Calculated properties

According to r2SCAN, Rh3In5GaTe (Fmm2) has a shear modulus μ of 44 GPa and a Young's modulus of elasticity of 115 GPa.
According to r2SCAN, the (102) surface of CuAlSn2As4 (I-42m) has a surface energy σ of 0.72 J m-2.
At the r2SCAN+rVV10 level, a (0001) slab of Ga2AsTe (P-3m1) shows a surface energy σ of 0.13 J m-2.
According to r2SCAN, CoNi2Ga3 (P-3m1) has a maximum magnetic moment on an individual atom of 1.26 μB, a spontaneous magnetization of 0.00 T, a magnitude of the spin polarization at the Fermi level of 0.00 % and an energy gain of the FM state over the most stable alternative spin configuration of -9 meV per magnetic atom.
According to r2SCAN, La3Ti20N30 (P2/m) has an enthalpy of formation of -1.64 eV/atom.
Experiment gives IrPb (P63/mmc) a volume of 19.21 Å³/atom (diffraction). According to PBEsol, IrPb (P63/mmc) has a volume per atom of 20.7 Å³ per atom.
According to HSE06, Mg2CdZn2S5 (Pm) (carriers: holes) (remark: or more) has a mh* in the heaviest direction (HSE06) of 50 m_e.
According to r2SCAN, a (10-12) slab of VRe2N2 (P63/mmc) has a surface energy σ of 3.05 J m-2.
At the the study of a defect (r2SCAN, against HSE06's band edges) level, H in an interstitial position in Cu2Hg2Be3SiTe8 (C2) shows a defect formation energy E_f (EF at midgap, most favorable chemical potentials) of 1.36 eV.
According to r2SCAN, BaSr(O2)2 (P-1) has a volume per atom of 15.7 Å³ per atom.
At the r2SCAN level, KZr2O2N (R-3m) shows a bulk elastic modulus of 145 GPa.
At the r2SCAN level, Pm4O5Se (P-3m1) shows an enthalpy of formation of -3.52 eV/atom.
According to r2SCAN, CuBeAlO3 (R-3m) has a volume per atom of 8.8 Å³ per atom.
At the PBEsol level, Ti3B4 (Immm) shows a volume per atom of 9.5 Å³ per atom.
At the r2SCAN level, Na8Ta9N18 (C2/m) shows a shear modulus μ of 88 GPa and a Young's modulus of elasticity of 216 GPa.
At the r2SCAN+U level, CsMo(SO4)2 (P-3) shows a bulk elastic modulus of 27 GPa.
At the r2SCAN level, Zn14InGa3O20 (P21/m) shows a bulk elastic modulus of 156 GPa.
According to r2SCAN+rVV10, Cs2InRhTe2Se2 (R-3m) has an enthalpy of formation of -0.88 eV/atom.
Experimentally, K2Sn2O3 (R-3m) has a volume of 21.28 Å³/atom (diffraction). At the r2SCAN level, rhombohedral K2Sn2O3 shows a volume per atom of 21.3 Å³ per atom.
Experiment gives MoO3 (Pnma) an ionisation energy of 9.5 eV. At the r2SCAN+U level, a (001) slab of MoO3 (P212121) shows an ionization potential of 7.98 eV.
At the r2SCAN level, Sc2CSb (R-3m) shows a total magnetic moment per atom of 0.00 μB per atom.
According to r2SCAN, Co12Zn4N3 (Im-3m) has a bulk elastic modulus of 207 GPa.
At the the study of a defect in HSE06 (with r2SCAN's lattice and size correction) level, a vacancy on the N sublattice in ZnMoN2 (P63mc) shows a defect acceptor charge transition level (CTL) relative to EV from the HSE06 hybrid functional of 0.26 eV and a depth of the deepest anion vacancy level from the nearest band edge (HSE06) of 0.21 eV.
At the r2SCAN+rVV10 level, NaAuSc6I12 (R-3) shows a shear modulus μ of 17 GPa and a Young's modulus of elasticity of 40 GPa.